Simulation summary

We ran r²SCAN on an aluminum substitutional on magnesium in tetragonal MgNi₄P₂ (space group P4₂/mnm) (substituted fraction x = 1/4) and found that its lattice constant a is 6.996 Å, its lattice constant c is 3.432 Å, its mean distance from the doped site to its 14 nearest neighbours is 2.812 Å and its change in volume per atom is -0.213 %. When a scandium substitutional on hafnium (6-fold site) in orthorhombic Hf₅IrGa₂ (space group Fmmm) (substituted fraction x = 1/20) is calculated with r²SCAN, the lattice constant a is 9.762 Å, the lattice constant b is 9.732 Å, the lattice constant c is 13.00 Å, the mean distance from the doped site to its 6 nearest neighbours is 2.879 Å and the change in volume per atom is 0.382 %. We ran r²SCAN on an iron substitutional on zinc (site 2 of 3) in trigonal Mg₄CdZn₃O₈ (space group P3m1) (substituted fraction x = 1/12) and found that its lattice constant a is 3.288 Å and its lattice constant c is 21.11 Å. When a cerium substitutional on niobium in triclinic Cu₃Nb₂O₈ (space group P1̄) (substituted fraction x = 1/4) is calculated with PBEsol (remark: not the ground state), the lattice constant a is 5.345 Å, the lattice constant b is 5.445 Å, the lattice constant c is 6.072 Å, the mean distance from the doped site to its 6 nearest neighbours is 2.253 Å and the change in volume per atom is 3.734 %. When monoclinic CuGaOS (space group P2₁/c) is calculated with HSE06, the lattice constant a is 8.614 Å, the lattice constant b is 5.440 Å, the lattice constant c is 5.870 Å, the density is 4.387 g/cm³, the mean distance to the nearest neighbour is 2.058 Å and the β of the conventional cell is 93.63 °. When rhombohedral RuGaF₆ (space group R3̄) is calculated with r²SCAN, the lattice constant a is 4.955 Å and the lattice constant c is 13.42 Å. We ran r2SCAN+D3(BJ) on O substituting for N in ThNAt (space group P4/nmm) (1 in 8) and found that its lattice constant a is 4.118 Å, its lattice constant c is 9.655 Å, its mean distance from the doped site to its 4 nearest neighbours is 2.402 Å and its change in volume per atom is -0.975 %. We ran r²SCAN on B substituting for C (3-fold site) in Y2Cr2C3 (space group C2/m) (1 in 12) and found that its lattice constant a is 10.38 Å, its lattice constant b is 3.414 Å, its lattice constant c is 5.550 Å, its mean distance from the doped site to its 3 nearest neighbours is 2.013 Å and its change in volume per atom is 1.094 %. When a phosphorus substitutional on oxygen in monoclinic CaOF (space group C2/m) (substituted fraction x = 1/8) is calculated with HSE06, the lattice constant a is 6.770 Å, the lattice constant b is 3.927 Å, the lattice constant c is 6.424 Å, the mean distance from the doped site to its nearest neighbour is 1.612 Å and the change in volume per atom is 7.064 %. We ran r²SCAN on a chlorine substitutional on sulfur in tetragonal AgCu₂GaS₄ (space group I4̄2m) (substituted fraction x = 1/16) and found that its lattice constant a is 5.473 Å, its lattice constant c is 10.41 Å, its mean distance from the doped site to its 4 nearest neighbours is 2.609 Å and its change in volume per atom is 1.336 %. We ran r²SCAN on a silicon substitutional on tin (site 3 of 3) in monoclinic Sn₃Ge₁₃ (space group Cm) (substituted fraction x = 1/6) and found that its lattice constant a is 14.21 Å, its lattice constant b is 8.243 Å, its lattice constant c is 7.114 Å, its mean distance from the doped site to its 4 nearest neighbours is 2.441 Å and its change in volume per atom is -1.941 %. We ran HSE06 on an iodine substitutional on sulfur (site 3 of 3) in monoclinic CaPS₃ (space group P2₁/c) (substituted fraction x = 1/24) and found that its lattice constant a is 6.618 Å, its lattice constant b is 7.416 Å, its lattice constant c is 11.17 Å, its mean distance from the doped site to its nearest neighbour is 2.864 Å and its change in volume per atom is 3.462 %. We ran r²SCAN on trigonal Ti₂CrN₃ (space group P3̄m1) and found that its lattice constant a is 2.992 Å and its lattice constant c is 14.36 Å. We ran PBEsol on tetragonal FePtPdNi₅ (space group P4/mmm) and found that its lattice constant a is 3.671 Å and its lattice constant c is 6.955 Å. When cubic Zr₂Ir₆B (space group Fm3̄m) is calculated with r²SCAN, the lattice constant a is 8.072 Å, the density is 17.00 g/cm³, the mean distance to the nearest neighbour is 2.254 Å and the shortest distance between two atoms is 2.082 Å. When it is measured, a = 7.99 Å (powder, X-ray diffraction). We ran PBEsol on Hg substituting for Tl in Y3Tl (space group R-3m) (under +0.75% of biaxial strain in the (111) plane, 1 in 9) and found that its lattice constant a is 6.816 Å, its lattice constant c is 8.236 Å, its mean distance from the doped site to its 12 nearest neighbours is 3.376 Å and its change in volume per atom is -0.185 %.